Calculated properties

| compound | space group | case | measured | method | remark | computed VBM–CBM gap [eV] |
|---|---|---|---|---|---|---|
| hexagonal Ga₃Pd₂Ca₃Ge(101̄0) surface | P6̄2m, hexagonal | 18.8 Å thick layer | - | HSE12 | - | 0.0 |
| TaNb3C2 | Pmn21 | (010) surface, 10.9 Å film | - | SG4 | - | 0.0 |
| W5Mo4 | - | (100) film, about 9 Å thick | - | DFT-HSE06 | - | 0.0 |
| orthorhombic Pt₃Fe₂(100) surface | Fdd2, orthorhombic | 6.9 Å thick layer | - | DFT-HSE06 | - | 0.0 |
| IrCu8 | I4/mmm | - | - | DFT-HSE06 | - | 0.0 |
| tetragonal AgZrMg(100) surface | P4/nmm, tetragonal | 11.5 Å thick layer | - | DFT-r2SCAN | - | 0.0 |
| monoclinic Si₄CSn₃ | Cm, monoclinic | - | - | HISS | - | 0.0 |
| triclinic Sn₂Ge₂STe₃ | P1̄, triclinic | - | - | DFT-r2SCAN | - | 0.3 |
| tetragonal ZnPt₅Co₄(110) surface | P4/mmm, tetragonal | 3.8 Å thick layer | - | DFT-PBEsol | - | 0.0 |
| orthorhombic Pt₃FeV₂(010) surface | Cmmm, orthorhombic | 5.7 Å thick layer | - | DFT-HSE06 | not the ground state | 0.0 |
| body-centered tetragonal Ga(100) surface | - | 11.2 Å thick layer | bulk Ga (phase not stated): band gap 0 eV (a metal, no gap) | DFT-r2SCAN | - | 0.0 |
| hexagonal In₃NiRh₂Y₃ | P6̄2m, hexagonal | - | - | DFT-HSE06 | - | 0.0 |
| rhombohedral YHBrI | R3m, rhombohedral | 2D sheet, 2L | - | HSE06+D3 | - | 4.2 |
| orthorhombic Ti₂SrBa₂O₇ | Cmmm, orthorhombic | - | - | GW (G0W0@r²SCAN) | - | 3.5 |
| Au₄Fe | - | film with its surfaces parallel to the (101) planes, approximately 8 Å thick, {551} in cubic notation, with mercury replacing the outermost gold | - | DFT-HSE06 | - | 0.0 |
| GaAu₂Zr | - | film with its surfaces parallel to the (110) planes, thickness t ≈ 9 Å | - | DFT-HSE06 | - | 0.0 |
| rhombohedral TlLaSSe(112̄0) surface | R3m, rhombohedral | 4.3 Å thick layer | - | N12-SX | - | 3.3 |
| orthorhombic In₂AlCo₃Ir₃Hf₃ | Imm2, orthorhombic | - | - | HISS | - | 0.0 |
| tetragonal Ni₄Cr(001) surface | I4/m, tetragonal | 6.9 Å thick layer | - | DFT-r2SCAN | - | 0.0 |
| IrSn4 | Ccce | - | IrSn4 (I41/acd): band gap 0 eV (a metal, no gap) | DFT-HSE06 | - | 0.0 |
| monoclinic GeSi₂N₄ | P2₁/m, monoclinic | - | - | GFN1-xTB (tight binding) | - | 3.7 |
| tetragonal CuWTa₂(110) surface | P4/mmm, tetragonal | 11.5 Å thick layer | - | HSE03 | - | 0.0 |
| tetragonal TlNa₂PS₄(100) surface | I4̄2m, tetragonal | 10.6 Å thick layer | - | HISS+SOC | - | 3.4 |
| tetragonal AlGa₂In₂As₅(100) surface | I4̄m2, tetragonal | 4.1 Å thick layer | - | DFT-r2SCAN | - | 1.7 |